1. C₇H₅NO₅ [P1̄, no. 2]: HSE06+D3(BJ) calculated min. direct gap 3.526 eV, directional harmonic mean hole mass ⟨1/m_h*⟩⁻¹ 2.819 m₀
2. Pb3Hg2ZnTe6 [Cm]: SCAN calculated min. direct gap 1.012 eV
3. AgCuY₂Se₄ [Pm, no. 6], -1.2% biaxial strain parallel to (001): HSE06 calculated min. direct gap 2.416 eV
4. NbTaZnBa₃O₉ [P3m1, no. 156], cell parameters taken from Sr₃ZnTaNbO₉: evGW0@r2SCAN calculated min. direct gap 5.342 eV
5. NaSbF6 [Fm-3m]: HSE06 calculated min. direct gap 7.102 eV
6. HfPtSSe3 [Cm]: LDA calculated min. direct gap 1.056 eV
7. Te₂As₂Se [R3̄m, no. 166]: rev-vdW-DF2 calculated min. direct gap 0.293 eV
8. Pt₄K₂SeS₅ [Cm, no. 8], cell parameters taken from Rb₂Pt₄SeS₅: evGW0@r2SCAN calculated min. direct gap 2.334 eV
9. MgPbSnTe3 [P3m1], +3% uniaxial strain along [0001]: HSE06 calculated min. direct gap 1.038 eV, energy relative to the unstrained structure 4.197 meV/atom, σ (uniaxial, tension positive) 1.467 GPa
10. Zn₃CdS₄ [I4̄2m, no. 121]: HSE06 calculated min. direct gap 2.922 eV; vs experiment: Cd0.25Zn0.75S (alloy, P63mc): band gap = 3.2 eV (film, optical absorption)
11. Tl2Te [P-3m1], +3% biaxial strain in the (0001) plane: HSE06 calculated min. direct gap 1.201 eV, energy relative to the unstrained structure 5.825 meV/atom, direction-averaged in-plane stress σ_ip (positive for tension) 0.767 GPa
12. Ag₂SrSeTe [P3m1, no. 156]: r2SCAN calculated min. direct gap 0.817 eV
13. C2H8MgN2O4S2 [P21/c], at 2 GPa: HSEsol calculated min. direct gap 5.330 eV
14. LiS [P6₃/mmc, no. 194], +3% biaxial strain parallel to (0001): LDA calculated min. direct gap 1.235 eV
15. Bi₂Te₃ [P3̄m1, no. 164], +1% biaxial strain parallel to (0001): PBE0 calculated min. direct gap 1.597 eV; vs experiment: unstrained Bi2Te3 (R-3m): smallest direct gap = 0.18 eV
16. orthorhombic FeSi₂: HSE06 calculated min. direct gap 1.687 eV; vs experiment: smallest direct gap = 0.87 eV (β, 298 K, optical measurements)